revPBE+D3 gives Cd2EuP2 (space group No. 164) a Eu spin moment of 6.74 Bohr magnetons.

r2SCAN, at 300 K with vibrations predicts that α-silver gallium oxide (space group No. 166) has an average volume per atom of 12 Å³ per atom. Experimentally, AgGaO2 (Pna21) has a volume of 13.59 Å³/atom (293 K, diffraction).